Compound, Symmetry, Case, Method, Calculated band gap [eV], observed
Y3SiC, "Pm-3m, no. 221", -, AM05, 0.00, -
ZrPd3, "Pm-3m, no. 221", -, optPBE-vdW, 0.00, -
AgMnInTe3, "P1, no. 1", -, HSE, 1.30, -
CsK2Cu3As2, "R-3m, no. 166", at a pressure of 4 GPa, HSE, 1.75, -
Ag3Sn, P63/mmc, -, r2SCAN+rVV10, 0.00, "Ag3Sn (Pmmn): band gap 0 eV (a metal, no gap)"
Bi2O2Se, I4/mmm, +2.4% shear strain between [100] and [001], TASK, 1.41, -
In4SbN3, "P-43m, no. 215", -, GGA-PBEsol, 0.00, -
InGa3Al2As6, "Pmm2, no. 25", -, WC, 0.47, -
zinc orthovanadate (Zn3V2O8), "P-1, no. 2", -, HISS, 5.01, "Zn3V2O8 (Cmce): band gap 2.96 eV (powder, UV-vis absorption edge with integrating sphere)"
Y2Sc2AlN5, R3m, +1% uniaxial strain along [1-100], rev-vdW-DF2, 0.15, -
GeNb2SiSb2, P-4m2, -, HSE, 0.00, -
LuCuOS, "R-3m, no. 166", -, DD-RSH-CAM, 3.29, -